Computed values

Q: What does DFT (PBEsol) give for ZrTi3Si3Ge (space group Pm, #6) ((001) in-plane biaxial strain of +3.6%)?
A: The volume is 16.2 Å^3/atom.

Q: What does PW91 give for SnSi3 (space group R3m, #160)?
A: The volume is 23.9 Å^3/atom.

Task: estimate the DFT (PBEsol) result for TiTa2W2Cr (space group C2/m, #12).
Answer: volume 15.9 Å^3/atom

Q: What does DFT (LDA) give for WPCl (space group P-6m2, #187)?
A: The volume is 16.4 Å^3/atom.

Task: estimate the MACE-MPA-0 (machine-learned potential) result for Co3NiCu3Zn (space group P-6m2, #187) (pressure: 2 GPa).
Answer: volume 11.4 Å^3/atom

Task: estimate the DFT (LDA) result for cubic perovskite CaFeO3 (space group Pm-3m, #221).
Answer: volume 9.9 Å^3/atom

Q: What does DFT (PBEsol) give for AgSe (space group F-43m, #216)?
A: The volume is 24.9 Å^3/atom.

Task: estimate the DFT (PBEsol) result for SiSn (space group Cm, #8).
Answer: volume 26.6 Å^3/atom

Q: What does DFT (r2SCAN) give for In3GaSe4 (space group I-42m, #121)?
A: The volume is 27.2 Å^3/atom.

Task: estimate the PBE+D3 result for In3P2As (space group P3m1, #156).
Answer: volume 26.9 Å^3/atom

Q: What does MACE-MPA-0 (machine-learned potential) give for Pt2Si3 (space group P63/mmc, #194) ((0001) in-plane biaxial strain of -0.8%)?
A: The volume is 15.9 Å^3/atom.

Task: estimate the DFT (PBE) result for Pb2ZrHfO6 (space group P4/mmm, #123).
Answer: volume 14.6 Å^3/atom

Q: What does MACE-MPA-0 (machine-learned potential) give for Co3NiSi4 (space group R3) (-3% uniaxial strain along [1-100])?
A: The volume is 10.7 Å^3/atom.

Q: What does DFT (r2SCAN) give for TiMo (space group Cmmm, #65) (uniaxial strain ∥ [001]: +3%)?
A: The volume is 16.0 Å^3/atom.

Q: What does DFT (LDA) give for Al2SbBi (space group R3m)?
A: The volume is 30.0 Å^3/atom.

Q: What does DFT (PBEsol) give for MnFe4B2P (space group I4/mcm, #140)?
A: The volume is 9.3 Å^3/atom.

Q: What does DFT (r2SCAN) give for TiWCP (space group R3m, #160) ((10-10) in-plane biaxial strain of +3.6%)?
A: The volume is 13.3 Å^3/atom.

Q: What does DFT (PBEsol) give for Hf4Zr2SiGeO16 (space group P-4m2, #115)?
A: The volume is 12.2 Å^3/atom.

Task: estimate the DFT (PBE) result for TaVMoC2 (space group R3m, #160) (uniaxial strain ∥ [1-100]: +1.5%).
Answer: volume 11.7 Å^3/atom

Task: estimate the DFT (PBEsol) result for ZrAl3-type Pd3Tl (space group I4/mmm, #139) ((110) in-plane biaxial strain of +0.5%).
Answer: volume 16.2 Å^3/atom

Task: estimate the SevenNet-l3i5 (machine-learned potential) result for Sr5In4Al (space group P4/mmm, #123).
Answer: volume 33.1 Å^3/atom

Q: What does PET-OMat-S (machine-learned potential) give for Co3NiTi4 (space group Im-3m, #229)?
A: The volume is 13.3 Å^3/atom.

Q: What does PBE+U give for Sr3Fe2MoO9 (space group C2/m, #12)?
A: The volume is 12.6 Å^3/atom.

Task: estimate the DFT (PBEsol) result for Ta2Nb3C2N3 (space group Amm2, #38).
Answer: volume 10.9 Å^3/atom

Q: What does DFT (PBE) give for TiNb2TaC4 (space group P2/m, #10) (uniaxial strain ∥ [100]: +4.5%)?
A: The volume is 11.3 Å^3/atom.

Task: estimate the DFT (LDA) result for SrCaPt3O8 (space group R3m, #160).
Answer: volume 13.3 Å^3/atom

Q: What does DFT (PBEsol) give for α-Si3N4 (space group P31c)?
A: The volume is 10.5 Å^3/atom.
Experiment gives it a volume of 10.49 Å³/atom (diffraction).

Q: What does DFT (PBE) give for HfTiSi4 (space group F222, #22)?
A: The volume is 15.2 Å^3/atom.

Q: What does MACE-MPA-0+D3(BJ) (machine-learned potential) give for Se (space group P3121, #152) (remark: doubtful: it relaxed to a cell whose proportions differ from the given one's by over 8%)?
A: The volume is 28.7 Å^3/atom.
Measurements on it find a volume of 27.26 Å³/atom (diffraction).

Q: What does MACE-MPA-0 (machine-learned potential) give for NbP (space group P-6m2)?
A: The volume is 15.5 Å^3/atom.

Q: What does PET-MAD-S 1.6 (machine-learned potential) give for PbSiGe2 (space group P3m1, #156) ((0001) in-plane biaxial strain of +1.5%)?
A: The volume is 27.0 Å^3/atom.

Task: estimate the DFT (r2SCAN) result for Sr2TiRuO6 (space group P4/mmm, #123) (pressure: 4.5 GPa).
Answer: volume 11.8 Å^3/atom